Calculated properties

compound & symmetry & system & functional & remark & V/N [Å3/atom] & experiment \\
\hline
Hf2N & I41/amd & - & DFT-r2SCAN & - & 15.5 & - \\
2H-WTe$_2$ & - & +1.6% equibiaxial strain in (0001) & rVV10 & - & 27.2 & - \\
BaCrF6 & R-3m & +1% biaxial strain in the (0001) plane & DFT-PBEsol & - & 13.9 & unstrained BaCrF6 (R-3m): volume 13.83 Å³/atom (diffraction) \\
HfV2InC & P4/mmm & - & DFT-PBEsol & - & 14.6 & - \\
GaB$_2$As$_3$ & P3m1 & - & DFT-r2SCAN & - & 16.5 & - \\
CdZnTe$_2$ & P$\bar{4}$m2 & - & bond-order (force field) & - & 30.6 & - \\
SrPtZn$_2$ & R3m & - & DFT-PBEsol & - & 21.9 & - \\
POBr & P4/nmm & - & r2SCAN+D3(BJ) & - & 16.1 & - \\
SrGa$_2$B$_2$O$_7$ & R32 & - & SevenNet-l3i5 (machine-learned potential) & - & 15.1 & SrGa2B2O7 (Cmcm): volume 11.67 Å³/atom (diffraction) \\
Zn$_2$Ga$_3$AlO$_8$ & R$\bar{3}$m & -3% equibiaxial strain in (0001) & DFT-PBEsol & - & 9.7 & - \\
PbSnSeS & Pmm2 & +3% equibiaxial strain in (100) & r2SCAN+rVV10+SOC & - & 27.8 & - \\
Y$_4$CS$_3$ & I4/mmm & - & N12 & - & 19.2 & - \\
wurtz-stannite Ag$_2$CdSiS$_4$ & - & - & DFT-r2SCAN & - & 22.2 & - \\
TaPt & P4/nmm & - & DFT-r2SCAN & - & 16.7 & - \\
Al$_3$BP$_4$ & R3m & - & GFN1-xTB (tight binding) & - & 19.2 & - \\
Mo$_2$Ag$_2$Cu & I4mm & pressurized to 4 GPa & EAM (force field) & doubtful: it relaxed to a cell whose proportions differ from the given one's by over 8% & 15.9 & - \\
Bi$_2$WO$_6$ & Aea2 & -1.5% [010] uniaxial strain & DFT-r2SCAN & - & 13.8 & unstrained Bi2WO6 (Pca21): volume 13.53 Å³/atom (296 K, diffraction) \\
VS$_2$ & R$\bar{3}$m & +1.6% equibiaxial strain in (0001) & rVV10 & - & 18.3 & - \\
Sr$_2$ZrAlO$_6$ & Fm$\bar{3}$m & - & SCAN & - & 12.4 & - \\
BaAlGaPo$_4$ & I222 & - & HISS & - & 38.0 & - \\
Ge$_2$AlTaO$_6$ & R$\bar{3}$m & - & DFT-r2SCAN & - & 11.9 & - \\
SnSc$_2$Se$_4$ & R$\bar{3}$m & - & rVV10 & - & 25.9 & - \\
MgZn$_2$SSe$_2$ & Cm & - & PET-MAD-S 1.6 (machine-learned potential) & - & 22.7 & - \\
Al$_7$NAs$_6$ & R3m & - & DFT-r2SCAN & - & 21.0 & - \\
Zr$_2$RuSi$_2$ & Immm & -1% [001] uniaxial strain & DFT-HSE06 & - & 16.4 & - \\
CaSn4S5 & Immm & - & PET-MAD-S 1.6 (machine-learned potential) & - & 24.6 & - \\
Cu$_4$TiTe$_4$ & I$\bar{4}$2m & +1.5% [110] uniaxial strain & DFT (LDA) & - & 22.9 & - \\
Zr$_3$CoAu$_5$Al$_3$ & Imm2 & - & EAM (force field) & doubtful: it relaxed to a cell whose proportions differ from the given one's by over 8% & 18.7 & - \\
Mn$_2$Fe & C2/c & - & PET-OMat-S (machine-learned potential) & - & 10.6 & - \\
GaBr2I & C2/m & - & r2SCAN+D3(BJ) & - & 37.8 & - \\
MgPt$_2$Ga & I4/mmm & - & DFT-PBEsol & - & 14.8 & - \\
GeCdZn$_5$Se$_7$ & R3m & - & PET-OMat-S (machine-learned potential) & - & 25.5 & - \\